{"formula": "dysprosium borate", "sg": "P212121", "xc": "DFT (r2SCAN)", "hydrostatic charge constant (dh) [pC/N]": 0.0, "maximum shear-mode piezoelectric charge coefficient [pC/N]": 4.0, "highest piezoelectric coupling k² for thickness-shear vibration [%]": 1.2}
{"formula": "CrB-type ThPt", "xc": "DFT (r2SCAN)", "volume per atom [Å³/atom]": 24.7}
{"formula": "Zr2WGe2", "sg": "P4/mbm", "xc": "DFT (r2SCAN)", "volume per atom [Å³/atom]": 17.8}
{"formula": "rubidium tetraselenotungstate", "sg": "Pnma", "xc": "r2SCAN+rVV10", "formation energy from the elements [eV/atom]": -0.98}
{"formula": "Al3VO7", "sg": "R3m", "xc": "DFT (r2SCAN)", "calculated lowest direct bandgap [eV]": 3.68}
{"formula": "TiFeSi", "sg": "P-62m", "xc": "DFT (r2SCAN)", "ρ [g/cc]": 5.54, "energy relative to competing phases [meV atom⁻¹]": -31, "energy of cohesion [eV/atom]": 5.32, "N(EF) [per eV per atom]": 0.43, "observed": "TiFeSi (ordered Fe2P-type superstructure, orthorhombic, Ima2): density = 5.51 g/cm³ (X-ray density)"}
{"formula": "TiCrH3", "sg": "R3m", "xc": "DFT (r2SCAN)", "volume per atom [Å³/atom]": 8.1}
{"formula": "hafnium silicon telluride", "sg": "P4/nmm", "xc": "isotropic Eliashberg theory in PBEsol", "superconducting Tc within the isotropic approximation to Eliashberg theory [K]": 0.0}
{"formula": "CsNaBe2Cl6", "sg": "P1", "xc": "DFT (r2SCAN)", "clamped-ion permittivity ε∞ computed with the r2SCAN functional": 2.53}
{"formula": "AlB5P6O24", "sg": "P-4", "xc": "r2SCAN+rVV10", "remark": "without LO-TO splitting", "top zone-centre optical mode [cm-1]": 1272}
{"formula": "BeTi3N4", "sg": "R3m", "xc": "DFT (r2SCAN)", "magnetization M [μB/atom]": 0.00}
{"formula": "AuBr", "sg": "P42/ncm", "xc": "r2SCAN+D4", "effective hole mass mh* along the direction of largest mass [m_e]": 12.86, "hole DOS mass [m_e]": 2.20, "energy separation between the highest and second-highest valence bands at the VBM k-point [eV]": 0.00, "minimum splitting between the top two valence bands near the VBM [eV]": 0.00}
{"formula": "zirconium(IV) chloride", "sg": "I4/mmm", "xc": "r2SCAN+rVV10", "volume per atom [Å³/atom]": 26.2, "observed": "ZrCl4 (P2/c): volume = 27.82 Å³/atom (diffraction)"}
{"formula": "BaYCuSe3", "sg": "Cmcm", "xc": "r2SCAN, of the electrons alone, at long wavelengths", "birefringence magnitude": 0.163, "refractive index": 2.600}
{"formula": "KLiMnTe2", "sg": "I-4m2", "xc": "r2SCAN+rVV10", "volume per atom [Å³/atom]": 28.9}
{"formula": "SrCuZn", "sg": "Pnma", "xc": "DFT (r2SCAN)", "formation energy from the elements [eV/atom]": -0.12}